NaInSe2 [R-3m]
functional: PBE0
lattice constant a: 3.992 Å
lattice constant c: 20.937 Å
observed: a = 3.972, c = 20.89 Å (CsCl2I type)

Tl4Nb2S11 [P-1]
functional: rev-vdW-DF2
lattice constant a: 7.786 Å
lattice constant b: 8.854 Å
lattice constant c: 13.284 Å
cell angle α: 72.73 degrees
cell angle β: 88.70 degrees
cell angle γ: 85.98 degrees

NaAlGe [P4/nmm]
functional: DFT-r2SCAN
lattice constant a: 4.144 Å
lattice constant c: 7.357 Å
observed: a = 4.164, c = 7.427 Å (diffraction)

K3Ta2AsSe11 [Cc]
functional: BEEF-vdW
lattice constant a: 15.278 Å
lattice constant b: 13.433 Å
lattice constant c: 10.199 Å
cell angle β: 99.70 degrees

B2 YAg
functional: SCAN
lattice constant a: 3.607 Å
observed: a = 3.619 Å (300 K)

EuIrGe3 [I4mm]
functional: r2SCAN+D3
lattice constant a: 4.400 Å
lattice constant c: 10.008 Å
observed: a = 4.43, c = 10.041 Å (tetragonal BaNiSn3-type, powder XRD)

cubic perovskite CsCaCl3 [Pm-3m]
functional: DFT-PBE
lattice constant a: 5.461 Å
observed: a = 5.399 Å (cubic perovskite, 260 K, neutron powder diffraction)

Nd4InSbS9 [P43212]
functional: DFT-r2SCAN
lattice constant a: 10.206 Å
lattice constant c: 28.034 Å
observed: a = 10.072, c = 27.829 Å (293 K, diffraction)

Ti2Ag [I4/mmm]
functional: r2SCAN-L
lattice constant a: 2.933 Å
lattice constant c: 12.023 Å
observed: a = 2.95 Å (MoSi2 type (C11b))

bytízite (Cu3SbSe3)
functional: revPBE+D3
remark: it relaxed far from the starting structure
lattice constant a: 7.695 Å
lattice constant b: 10.245 Å
lattice constant c: 6.562 Å
observed: a = 7.981, b = 10.604, c = 6.834 Å (powder, X-ray diffraction, on the paper's own axes)

β-CdTeO3
functional: SCAN
lattice constant a: 7.461 Å
lattice constant b: 14.514 Å
lattice constant c: 11.052 Å
observed: a = 7.458, b = 14.522, c = 11.046 Å (293 K, diffraction, on the paper's own axes)

Sm2Ti2O5S2 [I4/mmm]
functional: DFT-PBE
lattice constant a: 3.837 Å
lattice constant c: 23.222 Å
observed: a = 3.819, c = 22.964 Å (diffraction)

Ta [Im-3m]
functional: rev-vdW-DF2
lattice constant a: 3.297 Å
observed: a = 3.3 Å (bcc, 298 K)

CaZn2P2 [P-3m1]
functional: LAK
lattice constant a: 4.059 Å
lattice constant c: 6.854 Å
observed: a = 4.038, c = 6.836 Å (diffraction)

Heusler Pd2TiSn
functional: optB86b-vdW
lattice constant a: 6.418 Å
observed: a = 6.335 Å (cubic MnCu2Al-type full Heusler, 300 K, powder XRD)

B2 HfRu [Pm-3m]
functional: DFT-r2SCAN
lattice constant a: 3.226 Å
observed: a = 3.225 Å (diffraction)

PrAlO3 [R-3c]
functional: LAK
lattice constant a: 5.383 Å
lattice constant c: 13.093 Å
observed: a = 5.334, c = 12.97 Å (rhombohedral, hexagonal cell)

rock-salt SrTe
functional: r2SCAN+rVV10
lattice constant a: 6.666 Å
observed: a = 6.66 Å (cF8)

rock-salt SrSe
functional: optB88-vdW
lattice constant a: 6.261 Å
observed: a = 6.246 Å (rock salt)

Hg3AsS4Cl [P63mc]
functional: BLYP
remark: it relaxed far from the starting structure
lattice constant a: 7.709 Å
lattice constant c: 18.452 Å
observed: a = 7.451, c = 9.003 Å (hexagonal)

scheelite LiLuF4
functional: optB86b-vdW
lattice constant a: 5.141 Å
lattice constant c: 10.574 Å
observed: a = 5.132, c = 10.59 Å (scheelite type)

K2SiO3 [P21/c]
functional: r2SCAN+D3
lattice constant a: 6.232 Å
lattice constant b: 12.652 Å
lattice constant c: 15.654 Å
cell angle β: 107.46 degrees

magnesite (MgCO3) [R-3c]
functional: vdW-DF-cx
lattice constant a: 4.664 Å
lattice constant c: 14.967 Å
observed: a = 4.633, c = 15.016 Å (magnesite)

BiTeI [P3m1]
functional: r2SCAN+rVV10
lattice constant a: 4.357 Å
lattice constant c: 7.012 Å
observed: a = 4.31, c = 6.83 Å (CdI2 type (C6))